Calculated properties

crystal & space group & system & observed & method & remark & result \\
\hline
LiSc2NbO6 (lithium scandium niobium oxide) & R3 & - & - & GGA-PBEsol & doubtful & electron effective mass m* 2.43 m_e \\
intermetallic CrRh2Pb & I4/mmm & +1% biaxial strain in the (001) plane & - & r²SCAN & - & net magnetic moment μ 0.00 μB/atom \\
As4Se2S3 & C2/c & -3.6% uniaxial strain along [100], other dimensions held & - & HSE06+D3(BJ) & - & optical absorption threshold at 10 per micron 2.091 eV; R at 589 nm 34.33 %; real refractive index (589 nm) 3.760; real refractive index (193 nm) 2.076; extinction coefficient k at 193 nm 1.913 \\
Mg3Al2O6 & R3m & - & - & MACE-MPA-0 (machine-learned potential) & - & average volume per atom 11.0 Å³ per atom \\
NaVBr6 (sodium vanadium bromide) & F-43m & - & - & rSCAN & - & E_form -1.06 eV atom⁻¹ \\
cubic perovskite cesium tantalate & - & - & - & HSE & - & calculated density 8.732 g/cc; mean nearest-neighbour distance 2.219 Å; lattice parameter a 4.098 Å; average distance from the Cs site to its 12 nearest neighbors 2.898 Å \\
Sc2In2As3F3 & C2 & on the lattice of Sc2In2P3F3 & - & evGW0@r²SCAN & - & theoretical band gap Eg 0.72 eV \\
Fe8Au & Immm & spins ferromagnetic & - & GGA-PBEsol & - & lattice parameter a 2.952 Å; lattice constant b 8.515 Å; cell parameter along the c axis 8.530 Å; calculated density 9.970 g/cc; mean nearest-neighbour distance 2.414 Å \\
LiH2I & P21/m & +1.5% biaxial strain in the (001) plane & - & HSE06+D3(BJ) & - & theoretical band gap Eg 5.78 eV \\
Fe6SnSi & P4/mmm & +2.4% uniaxial strain along [110] & - & GGA-PBEsol & - & net magnetic moment μ 1.39 μB/atom \\
SrCdF4 (strontium cadmium fluoride) & Cmcm & on the lattice of SrCaF4 & - & HSE & - & theoretical band gap Eg 5.59 eV \\
intermetallic Mn3Pd & P-4m2 & - & - & MACE-MPA-0 (machine-learned potential) & doubtful & E_form 0.02 eV atom⁻¹ \\
C3F3BrN2S3 & P21/m & on the lattice of C3H3BrN2S3 & - & r²SCAN+D3(BJ) & - & theoretical band gap Eg 1.60 eV \\
Zr2AlO (zirconium aluminum oxide) & P63/mmc & - & - & HISS & - & average volume per atom 15.8 Å³ per atom \\
ScCr2AlO6 (scandium chromium aluminum oxide) & R3 & - & - & r²SCAN & - & softest optical mode frequency at q = 0 (negative if unstable) 234.8 cm-1 \\
Al4NAs3 & Amm2 & at 6 GPa & - & GGA-PBEsol & - & DOS within ~0.2 eV of EF 0.131 states/eV per atom \\
AuCl3 & P21/c & +1% biaxial strain in the (001) plane, other dimensions held & - & rev-vdW-DF2 & - & electron effective mass m* 1.86 m_e \\
manganese(II) oxide (MnO) & R3m & - & - & r²SCAN & not the ground state & net magnetic moment μ 2.50 μB/atom \\
intermetallic ScCo2Al5 & I4/mmm & - & - & PBEsol+DMFT & - & largest long-lived d-shell local moment in the paramagnetic state 0.164 μB; maximum instantaneous local moment of a d shell 1.329 μB; quasiparticle mass enhancement 1.229 \\
intermetallic W2Co3Al & P4/mmm & - & - & PBEsol+SOC & - & theoretical band gap Eg 0.00 eV \\
AgAlIBr3 & P1 & - & - & GGA-PBEsol & - & E_form -0.93 eV atom⁻¹ \\
SrFeCr2O8 (strontium iron chromium oxide) & P-3m1 & - & - & r²SCAN & - & E_form -2.13 eV atom⁻¹ \\
SmZn2Ge2 (samarium zinc germanide) & I4/mmm & - & - & GGA-PBEsol & - & calculated density 7.573 g/cc; mean nearest-neighbour distance 2.658 Å; lattice parameter a 4.143 Å; cell parameter along the c axis 10.90 Å; average distance from the Zn site to its 4 nearest neighbors 2.539 Å \\
BaCa3Rh6Cu2 & R3m & on the lattice of BaCa3Pt6Cu2 & - & r²SCAN & - & DOS within ~0.4 eV of EF 0.878 states/eV per atom \\
intermetallic PtRu & R-3m & - & - & GGA-PBEsol & - & K0 320 GPa \\
intermetallic MnZn3Pt12 & Im-3m & - & - & MACE-MPA-0 (machine-learned potential) & - & softest optical mode frequency at q = 0 (negative if unstable) 50.27 cm-1 \\
SrLiAs (strontium lithium arsenide) & P63/mmc & - & - & HSE & - & theoretical band gap Eg 1.91 eV \\
TlSbF8 & Amm2 & - & - & GGA-PBEsol & - & average volume per atom 13.8 Å³ per atom \\
trirutile-type lithium hexafluorotitanate & - & +1.6% biaxial strain in the (100) plane & unstrained Li2TiF6 (P42/mnm): volume = 10.64 Å³/atom (diffraction) & r²SCAN & - & average volume per atom 10.6 Å³ per atom \\
BaZnSb2 (barium zinc antimonide) & P4/nmm & - & - & GGA-PBEsol & - & DOS within ~0.2 eV of EF 0.168 states/eV per atom \\
Al2MoC2 & P-6m2 & - & - & WC & - & theoretical band gap Eg 0.00 eV \\
CrMoP2 (chromium molybdenum phosphide) & P-3m1 & - & - & HSE & - & theoretical band gap Eg 0.00 eV \\